DFT results

PBEsol gives hexagonal Sc7P3 (space group P63mc, hexagonal) a formation enthalpy of -1.02 eV per atom. r2SCAN+U predicts that tetragonal LiCrO2 (space group P4/mmm, tetragonal) has an atomic volume of 8.2 Å^3/atom. As measured, LiCrO2 (R-3m) has a volume of 8.76 Å³/atom (diffraction). HSE06 predicts that YTiNbO6 (space group P21/c) has a calculated VBM–CBM gap of 4.43 eV. r2SCAN predicts that monoclinic Rb2TaO3(OH) (space group Cm, monoclinic) has an ε_∞ (r2SCAN) of 3.41. HSE06 gives orthorhombic RbH2Br2Cl (space group Imm2, orthorhombic) a calculated VBM–CBM gap of 6.47 eV. r2SCAN+rVV10 gives K2MgH4 (space group I4/mmm) a density of 1.65 g/cm^3, an E_hull (compound itself excluded from the hull) of -5 meV per atom and an E_coh of 2.23 eV per atom. PBEsol gives cubic Pa3P4 (space group I-43d, cubic) a fully quasi-harmonic average linear thermal expansivity at room temperature using the PBEsol functional of 7.6 ×10⁻⁶ K⁻¹ and a PBEsol thermal expansion mode cancellation ratio −α_neg/α_pos at room temperature of 0.0 %. r2SCAN gives tetragonal BaInAl3 (space group I4mm, tetragonal) a density of 4.41 g/cm^3, an E_hull (compound itself excluded from the hull) of 15 meV per atom, an E_coh of 3.37 eV per atom and a D(E_F) of 0.24 per eV per atom. a calculation of effective masses (r2SCAN on HSE06+D3's structure, without spin-orbit coupling) predicts that tetragonal CaHI (space group P4/nmm, tetragonal) has a mean hole effective mass m_h* of 0.67 mₑ, a conduction-band density of states effective mass of 0.80 mₑ, a m*_e along the lightest axis of 0.40 mₑ, an electron effective mass in the heaviest direction of 0.57 mₑ, an interband spacing to the next-higher band at the electron band edge of 0.00 eV and a density of states effective mass of holes m_dh of 0.95 mₑ. r2SCAN gives tetragonal Ba2ZrSnO6 (space group P4/mmm, tetragonal) a magnetization M of 0.00 Bohr magnetons per atom. r2SCAN gives tetragonal Rh5Cd2In37 (space group P422, tetragonal) an atomic volume of 24.7 Å^3/atom. PBEsol gives trigonal PdPt2Ga6 (space group P-3m1, trigonal) a magnetization M of 0.00 Bohr magnetons per atom.